Calculated properties

MgI2 (magnesium iodide) (P63mc, #186)
functional: r²SCAN+D3(BJ)
remark: without LO-TO splitting
highest optical phonon frequency at Γ: 291 1/cm

cotunnite-type ZrO2
functional: r²SCAN
remark: without LO-TO splitting
highest optical phonon frequency at Γ: 691 1/cm
expt.: ZrO2 (monoclinic, P21/c): highest zone-centre phonon 753 cm⁻¹ (powder, Raman spectroscopy)

MoW3O12 (Pm)
functional: HSE06
remark: without LO-TO splitting
highest optical phonon frequency at Γ: 1077 1/cm

AgSnSb (F-43m), +1.5% uniaxial strain along [001]
functional: PBEsol+D3(BJ)
remark: without LO-TO splitting
highest optical phonon frequency at Γ: 125 1/cm

InGaMgO4 (indium gallium magnesium oxide) (Imma, #74)
functional: PET-OMat-S (machine-learned potential)
remark: without LO-TO splitting
highest optical phonon frequency at Γ: 609 1/cm

Mg-Y-Pt compound MgYPt4 (F-43m, #216), cell parameters taken from MgYNi4
functional: HSE06
remark: without LO-TO splitting
highest optical phonon frequency at Γ: 405 1/cm

Mn-Co compound MnCo (Pm-3m, #221)
functional: MACE-MPA-0 (machine-learned potential)
remark: without LO-TO splitting
highest optical phonon frequency at Γ: 212 1/cm

Ba2Sr2P2O (I4/mmm)
functional: GGA-PBEsol
remark: without LO-TO splitting
highest optical phonon frequency at Γ: 341 1/cm